| compound | space group | case | method | remark | result | measured |
|---|---|---|---|---|---|---|
| Cr$_{3}$B$_{4}$ | Immm | - | PET-MAD-S 1.6 (machine-learned potential) | - | volume 7.8 Å³/atom | volume 8.20 Å³/atom (diffraction) |
| Ta$_{8}$V | I4/mmm | - | DFT-PBEsol | - | volume 17.2 Å³/atom | - |
| BeHg$_{3}$S$_{2}$Te$_{2}$ | R3m | - | SG4 | - | lowest optical phonon at the zone centre (negative if imaginary) 13.14 cm⁻¹ | - |
| β-indium monoselenide | P6$_{3}$/mmc | - | HSE06+D3 | - | theoretical smallest direct gap 1.276 eV | band gap 1.34 eV (as the energy of the lowest free exciton, at 17 K, by optical absorption, on a single crystal) |
| cubic perovskite potassium nickel trifluoride | - | -0.75% biaxial strain in the (001) plane | DFT-r2SCAN | - | density 4.079 g/cm³; mean distance to the nearest neighbour 2.151 Å; shortest distance from K to its first shell of neighbours 2.803 Å; longest distance from K to its first shell of neighbours 2.820 Å; strain normal to the (001) plane 0.429 % | unstrained KNiF3 (cubic perovskite, Pm-3m): density 3.986 g/cm³ (298 K, X-ray density) |
| MgIn$_{2}$HfO$_{6}$ | R-3 | -1% uniaxial strain along [1-100] | optB88-vdW | doubtful | hole mass (harmonic mean over directions) 1.661 m_e | - |
| Li$_{4}$Sr$_{4}$Bi$_{3}$Sb | I4mm | -0.75% uniaxial strain along [100] | PET-OMAD-S (machine-learned potential) | - | energy relative to the unstrained cell 0.286 meV/atom; uniaxial stress, positive in tension -0.449 GPa | - |
| Pb$_{3}$FeNb$_{2}$O$_{9}$ | P-3m1 | - | DFT-PBEsol | - | formation energy -1.88 eV/atom | - |
| RbIF6 | R-3m | - | DFT-r2SCAN | - | formation energy -2.04 eV/atom | - |
| C$_{6}$H$_{6}$ClN (chloroaniline) | P2$_{1}$/m | - | r²SCAN+D4 | doubtful: it includes the strain energy of another functional's geometry | formation energy -0.11 eV/atom | - |
| C7H4I2Se | P21/m | - | MS-PBEl | doubtful | hole mass (harmonic mean over directions) 1.562 m_e | - |
| ordered KAl$_{0.5}$Ga$_{0.5}$Se$_{2}$ | C2 | C2 order with 33% unlike pairs | DFT-r2SCAN | - | volume 30.2 Å³/atom | - |
| Pb$_{2}$ZrSnO$_{6}$ | P4/mmm | - | SevenNet-l3i5 (machine-learned potential) | - | volume 14.5 Å³/atom | - |
| RhCo2 | Fd-3m | - | MACE-MPA-0 (machine-learned potential) | - | longitudinal speed of sound in a polycrystal 5.953 km/s; transverse speed of sound in a polycrystal 3.044 km/s; elastic Debye temperature 440.7 K | - |
| HT-TiPtGe | Pnma | -0.75% biaxial strain in the (001) plane | mTASK | doubtful: the average over energy may be far from the value at the Fermi level itself, and can even change the other way | density of states within about 0.4 eV of the Fermi level 0.302 states/eV per atom | - |
| HfAuNi$_{4}$ | F-43m | - | DFT-PBEsol | - | volume 12.6 Å³/atom | - |
| Ca$_{3}$PSb | Pmmn | - | PET-OMAD-S (machine-learned potential) | - | bulk modulus 43 GPa | - |
| Pt4Au3 | R3 | - | DFT-HSE06 | doubtful: it includes the strain energy of another functional's geometry | formation energy 0.03 eV/atom | - |
| Cu$_{4}$AlGaO$_{7}$ | P6$_{3}$/mmc | - | SevenNet-0 (machine-learned potential) | - | bulk modulus 144 GPa | - |
| C5H5N3O | P-1 | - | r²SCAN+D3(BJ) | - | formation energy -0.20 eV/atom | - |
| Ag$_{4}$Pb | R-3m | - | DFT-PBEsol | - | formation energy 0.14 eV/atom | - |
| Fe$_{7}$Ni$_{2}$ | P-31m | - | v2-sregTM | - | magnetic moment 2.24 μB/atom | - |
| Ca$_{3}$In$_{3}$Si$_{2}$TaO$_{14}$ | P321 | on the lattice of Ca3Ga3Si2TaO14 | DFT-HSE06 | - | theoretical smallest direct gap 5.090 eV | - |
| In$_{3}$BP$_{3}$As | P3m1 | - | LDA+SOC | - | density of states within about 0.2 eV of the Fermi level 0.056 states/eV per atom | - |